Cu by r2SCAN0 → lattice parameter a 3.596 Å; vs expt.: a = 3.615 Å (fcc)
pyrite-type PtSb2 (Pa-3) by vdW-DF3-opt2 → G (polycrystalline average) 57.8 GPa, Young's modulus (isotropic average) 148 GPa, Poisson's ratio of a randomly oriented polycrystal 0.276, stiffness matrix element C11 219 GPa, stiffness matrix element C12 55.0 GPa, stiffness matrix element C13 55.0 GPa; vs expt.: C11 260 GPa (pyrite, single crystal, 298 K, ultrasonic pulse-echo), C12 68 GPa (pyrite, single crystal, 298 K, ultrasonic pulse-echo)
Bi2Mo3O12 (P21/c) by PBE0 → E_f -1.7 eV/atom
K2Hg3Sn2S8 (Aea2) by PBE0 → theoretical minimum direct energy gap 3.61 eV
FeOCl (Pmmn) by r2SCANh (remark: in its own antiferromagnetic order) → net magnetization 0.0 Bohr magnetons per atom
1T-ZrSe₂ (P-3m1) by BEEF-vdW → V/N 28 Å³ per atom
pyrite-type RhSe₂ by PBEsol → Rh spin magnetic moment m_s 0.00 Bohr magnetons
Tl₄PbTe₃ (I4/mcm) by HSEsol → theoretical energy gap 0.2 eV; vs expt.: band gap 0.19 eV (tetragonal, single crystal, ellipsometry / UV-vis diffuse reflectance)
K3SbS4 (Cmc21) by PBE+D3 (remark: the highest polar mode's) → ν_TO(Γ) 362 cm-1
Cs₂SO₄ (Pnma) by HSE06+D3 → theoretical minimum direct energy gap 7.26 eV
cubic Rb₂TeBr₆, at the r2SCAN+rVV10 geometry by QSGW → theoretical minimum direct energy gap 4.17 eV
Zr₅Pb₃ (P6₃/mcm) by PBE → E_f -0.3 eV/atom; vs expt.: formation enthalpy -0.5244 eV/atom (high-temperature direct synthesis calorimetry)
demicheleite-(Br) (BiSBr) (Pnma) by LAK → V/N 30 Å³ per atom; vs expt.: volume 26.00 Å³/atom (diffraction)
NbPt₃ (P2₁/m) by HSE06+D3 → lattice parameter a 4.815 Å, b-axis lattice constant 5.476 Å, lattice parameter c 9.183 Å, β angle 100.75 degrees; vs expt.: b = 5.537 Å (on the paper's own axes)
B1 RbBr by HSE06 → high-frequency relative permittivity 2.36; vs expt.: electronic permittivity 2.33 (rock-salt, square of optical refractive index)
AuCu3-type YbIn₃ by optB86b-vdW → V/N 24 Å³ per atom; vs expt.: volume 24.51 Å³/atom (diffraction)
pyrite-type MnTe₂ by HSEsol → theoretical minimum direct energy gap 0.69 eV
A15 Ti₃Au by r2SCAN → E_f -0.4 eV/atom
EuF2 (Fm-3m) by BEEF-vdW → ν_TO(Γ) 157 cm-1; vs expt.: zone-centre TO phonon 194 cm⁻¹ (fluorite, 298 K)
alpha-MoSi₂ by r2SCAN+D3 → G (polycrystalline average) 204 GPa, Young's modulus (isotropic average) 472 GPa, Poisson's ratio of a randomly oriented polycrystal 0.156, stiffness matrix element C11 434 GPa, stiffness matrix element C12 121 GPa, stiffness matrix element C13 97.3 GPa; vs expt.: shear modulus 162.9 GPa (tetragonal, 298 K, sample density 5.966 g/cm3, about 95% dense), Young's modulus 406 GPa (ceramic, 95% dense), Poisson's ratio 0.165 (tetragonal, about 95% dense, 5.991 g/cc), C11 417 GPa, C12 115 GPa (C11b, single crystal, 0 K values), C13 83.8 GPa
LaV₂Al₂₀ (Fd-3m) by revPBE → E_f -0.2 eV/atom
CsYHgSe₃ (Cmcm) by PBE0 → V/N 32 Å³ per atom; vs expt.: volume 30.65 Å³/atom (153 K, diffraction)
Ru2Si3 (Pbcn) by MS2 → lattice parameter a 11.024 Å, b-axis lattice constant 8.963 Å, lattice parameter c 5.521 Å; vs expt.: a = 10.991, b = 8.905, c = 5.495 Å (diffraction, on the paper's own axes)
B31 NiSi by r2SCAN0 → stiffness matrix element C33 270 GPa, stiffness matrix element C44 144 GPa, stiffness matrix element C66 158 GPa
orthorhombic Ag₂CrO₄, geometry: r2SCAN by r2SCAN with spin-orbit coupling → theoretical energy gap 1.5 eV; vs expt.: band gap 1.69 eV (orthorhombic, powder, 300 K, UV-vis diffuse reflectance)
beta-Ag₂MoO₄ by r2SCAN → static k value 10; vs expt.: static permittivity 8.08 (ceramic, microwave, sintered at 450 C)
Cr₂₃C₆ (Fm-3m) by vdW-DF2 → lattice parameter a 10.730 Å; vs expt.: a = 10.66 Å (face-centred cubic)
tetragonal CsO₂ by PBEsol → E_f -0.9 eV/atom; vs expt.: formation enthalpy -286.2 kJ/mol (single crystal, 298 K)
NdFeO₃ perovskite by PBEsol → lattice parameter a 5.617 Å, b-axis lattice constant 7.686 Å, lattice parameter c 5.385 Å; vs expt.: a = 3.87 Å (perovskite, cubic or pseudocubic cell, on the paper's own axes)
NdGaO3 (Pnma) by r2SCANh → E_f -3.0 eV/atom
B1 RbCl by revPBE → P-wave velocity 2.83 km/s, shear-wave speed 1.63 km/s, Debye temperature T_D 155 K; vs expt.: longitudinal speed of sound 3.09 km/s (B1, polycrystal), transverse speed of sound 1.65 km/s (rock salt, 300 K, Hill average of single-crystal elastic constants, resonance), Debye temperature 161.5 K (NaCl structure, from elastic constants)
Y₃Fe₅O₁₂ (Ia-3d) by PBEsol → E_f -2.2 eV/atom; vs expt.: formation enthalpy -4980 kJ/mol (cubic garnet, powder, 298 K, oxide melt drop solution calorimetry)